Computed values

Sb4O5Cl2 in P21/c, Br substituting for Cl, 1 in 8
functional: hybrid DFT (HSE06)
theoretical largest energy gap near the Fermi level: 3.686 eV
theoretical highest occupied to lowest unoccupied eigenvalue gap: 3.686 eV
expt.: undoped Sb4O5Cl2 (P21/c): band gap = 3.4 eV (powder, UV-vis absorption edge)